DFT results

Compound  Symmetry  experimental value  Method  Maximum atomic magnetic moment μ_max [Bohr magnetons]  Js [T]  Energy gain of the FM state over the most stable alternative spin configuration [meV per magnetic atom]
Cr2F5 (chromium fluoride)  P-1  Cr2F5 (C2/c): ordered moment = 2.66 μB (for Cr, 2 K, neutron powder diffraction)  r²SCAN  2.81  0.00  -117